Calculated properties

Within rigid-ion Morse (force field), GeMgO$_{3}$ in R32 is found to have a volume per atom of 9.8 Å^3/atom. In the lab, GeMgO3 (C2/c) shows a volume of 10.88 Å³/atom (293 K, diffraction).
Within TM, CuNiTe in F$\bar{4}$3m is found to have a volume per atom of 15.9 Å^3/atom.